| Crystal | Space group | System | Method | Remark | Volume [Å³/atom] | experiment |
|---|---|---|---|---|---|---|
| AgAlTe$_2$ | I$\bar{4}$2d | - | LDA | - | 29.1 | volume = 29.31 Å³/atom (diffraction) |
| ordered Ba$_3$Hf$_{0.5}$Zr$_{1.5}$O$_7$ | Amm2 | - | r2SCAN | - | 16.0 | - |
| ordered CdS$_{0.25}$Te$_{0.75}$ | R3m | - | Stillinger-Weber (force field) | - | 31.5 | - |
| C$_{22}$F$_{14}$ | P2$_1$/c | -3% biaxial strain parallel to (010) | r²SCAN+D3(BJ) | - | 10.5 | unstrained C22F14 (P21/c): volume = 11.07 Å³/atom (173 K, diffraction) |
| RhZn$_7$ | Fm$\bar{3}$m | - | r2SCAN | - | 13.8 | - |
| Nb5Cr3 | P4/mmm | - | PBEsol | - | 15.1 | - |
| Ag$_2$FeGeSe$_4$ | Pmn2$_1$ | - | SevenNet-0 (machine-learned potential) | not the ground state | 25.3 | - |
| Li$_9$NTe$_3$ | Pm$\bar{3}$m | - | BEEF-vdW | - | 17.4 | - |
| Mg4Pd6SnPb | C2/m | - | r²SCAN+rVV10 | - | 16.5 | - |
| UPt$_2$Si$_2$ | I4/mmm | - | PBEsol | - | 16.5 | UPt2Si2 (P4/nmm): volume = 17.07 Å³/atom (diffraction) |
| Y$_3$ScGeBiSe$_2$ | Pm | - | HSE06 | - | 25.3 | - |
| In$_2$AlPAs$_2$ | Pm | - | r2SCAN | - | 25.6 | - |
| Mn$_6$ZnSiN$_2$ | P4/mmm | - | r2SCAN | doubtful | 12.3 | - |
| TiNb$_{15}$ | Pm$\bar{3}$m | +1.6% biaxial strain parallel to (110) | r2SCAN | - | 18.1 | - |
| Zn$_2$AuGaSe$_4$ | I$\bar{4}$2m | - | PBEsol | - | 23.3 | - |
| C4H5ClN2O4 | P21/c | at 4.5 GPa | HSE06+D3 | - | 8.7 | C4H5ClN2O4 (P21/c) at ambient pressure: volume = 10.63 Å³/atom (294 K, diffraction) |
| Nb$_6$Pt$_7$ | R$\bar{3}$m | - | PET-OMat-S (machine-learned potential) | - | 17.0 | - |
| La$_2$InO$_2$ | I4/mmm | - | PBEsol | - | 23.2 | - |
| Ta$_2$NbW$_5$ | Cmmm | - | PBEsol | - | 16.3 | - |
| ScNi$_2$ | Fd$\bar{3}$m | - | MACE-MPA-0 (machine-learned potential) | - | 13.7 | volume = 13.72 Å³/atom (diffraction) |
| SrO | P6$_3$/mmc | -2% biaxial strain parallel to (11$\bar{2}$0) | rigid-ion Morse (force field) | - | 16.8 | unstrained SrO (Fm-3m): volume = 14.99 Å³/atom (diffraction) |
| Sr$_2$Ta$_2$O$_7$ | Cmcm | - | PBEsol | - | 13.9 | Sr2Ta2O7 (Cmc21): volume = 13.84 Å³/atom (diffraction) |
| K$_4$Cd$_4$As$_2$BiSb | I4mm | -1.2% biaxial strain parallel to (110) | HSE06 | - | 30.0 | - |
| W3Pd2 | I4/mmm | - | r2SCAN | - | 15.3 | - |
| Ca2HfO4 | I4/mmm | at 15 GPa | MACE-MPA-0+D3(BJ) (machine-learned potential) | - | 12.9 | - |
| Cr$_4$Al$_3$ | I4/mmm | -1.6% biaxial strain parallel to (001) | PBEsol | - | 12.4 | - |
| Y$_2$Mn$_2$Ga$_2$B | C2/m | -1% biaxial strain parallel to (100) | PBEsol | - | 16.0 | - |
| AuPbBi | P3m1 | +2% biaxial strain parallel to (0001) | r2SCAN | - | 30.0 | - |
| Nb$_2$InO$_6$ | C2/m | P = 8 GPa | SevenNet-0 (machine-learned potential) | - | 12.7 | - |
| ZrRhGa | P$\bar{6}$m2 | - | HSE06 | - | 16.8 | - |
| CdHfPd$_2$ | Fm$\bar{3}$m | - | PBEsol | - | 16.9 | - |
| LaMn$_2$Si$_2$N | Cmmm | +0.5% [100] uniaxial strain | PBEsol | - | 13.9 | - |